MACE-MPA-0 (machine-learned potential) predicts that trigonal ZnSiN2 [P3m1] (9 GPa) (remark: without LO-TO splitting) has a highest Γ-point phonon frequency of 1008 cm^-1.
PW91 predicts that orthorhombic Na4Au2CTe [Amm2] (fixed Na4Au2CSe cell) (remark: doubtful) has a density of states within about 0.2 eV of the Fermi energy of 0.059 states/eV per atom.
AM05 predicts that delta′-Ti2N ((001)-plane biaxial strain: +1.5%, cell clamped out of plane) has a calculated band-gap energy of 0.00 eV.
DFT (LDA) gives In2PI [P-6m2] (at 4 GPa) an average volume per atom of 28.6 Å^3/atom.
DFT-PBE gives fcc Cu an average volume per atom of 12.0 Å^3/atom. Experiment gives it a volume of 11.81 Å³/atom (diffraction).
PBE+D3(BJ) gives hexagonal In4Se3S [P-6m2] an electron effective mass m* of 0.08 m_0.
RPBE gives monoclinic Li4GeCS6 [Cm] a formation energy per atom of -0.65 eV/atom.
MACE-MPA-0 (machine-learned potential) gives monoclinic Ga3SbN4 [Cm] (remark: without LO-TO splitting) a highest Γ-point phonon frequency of 594 cm^-1.
DFT-PBE predicts that tetragonal SnSi4Ge5 [I-4m2] ((001) biaxial strain, ε = -3.6%) (remark: without LO-TO splitting) has a highest Γ-point phonon frequency of 406 cm^-1.
RPBE gives orthorhombic MnVP2 [Pmn21] (-2% [100] uniaxial strain) a density of states within about 0.2 eV of the Fermi energy of 0.778 states/eV per atom.
DFT-PBEsol gives kesterite Cu2NiSnSe4 an average volume per atom of 21.5 Å^3/atom.
rSCAN gives trigonal CdGeN2 [P3m1] a D(E_F) of 0.084 states/eV per atom.
CHGNet 0.3.0 (machine-learned potential) predicts that an atomically thin sheet of TaTe2 (+3% equibiaxial in-plane strain) (remark: without LO-TO splitting) has a highest Γ-point phonon frequency of 164 cm^-1.
PET-MAD-S 1.6 (machine-learned potential) gives orthorhombic PbSiGe2 [Pmm2] (-0.8% [100] uniaxial strain) an average volume per atom of 26.5 Å^3/atom.
optB86b-vdW predicts that CuAu-ordered InGaSb2 (remark: doubtful: it includes the strain energy of another functional's geometry) has a total energy with respect to the Cm structure of -77.09 meV/atom.
DFT (LDA) gives an atomically thin sheet of Ga2SeS a softest optical mode frequency at q = 0 (negative if unstable) of 60.98 cm^-1.
DFT-PBEsol gives Pb2ZrTiO6 [I4/m] a unit-cell parameter a of 5.655 Å, a c of 8.118 Å, a D_calc of 8.309 g/cm3 and a mean distance to the closest neighbouring atom of 2.111 Å.
DFT-PBEsol predicts that tetragonal Hf2ZrTiO8 [I-4] ((100)-plane biaxial strain: +2.4%, cell clamped out of plane) (remark: doubtful) has an electron effective mass m* of 2.78 m_0.
PET-OMat-S (machine-learned potential) predicts that tetragonal CaSrHf2O6 [P4/mmm] (3 GPa) (remark: without LO-TO splitting) has a highest Γ-point phonon frequency of 828 cm^-1.
DFT-PBE predicts that rhombohedral In2GaAlO6 [R3] (uniaxial [0001] strain of +3%, laterally clamped) has an energy relative to the unstrained structure of 6.507 meV/atom and a tension-positive uniaxial stress of 6.615 GPa.
PET-OMAD-S (machine-learned potential) predicts that orthorhombic TiAl [Cmmm] has a softest optical mode frequency at q = 0 (negative if unstable) of 267.5 cm^-1.
DFT-r2SCAN predicts that stannite-type Cu2MnSnSe4 has a density of states within about 0.2 eV of the Fermi energy of 0.037 states/eV per atom, an electron spin polarization in an energy window around E_F of 19.71 % and a maximum local spin moment of 4.245 μ_B.
LDA (VWN) predicts that matlockite-type SrFCl [P4/nmm] has a hole eff. mass (directional harmonic avg.) of 1.415 m_0.
MACE-MPA-0 (machine-learned potential) predicts that orthorhombic HfZr2Ni3Al3 [Amm2] ((001) biaxial strain, ε = +4.5%) has an average volume per atom of 16.7 Å^3/atom.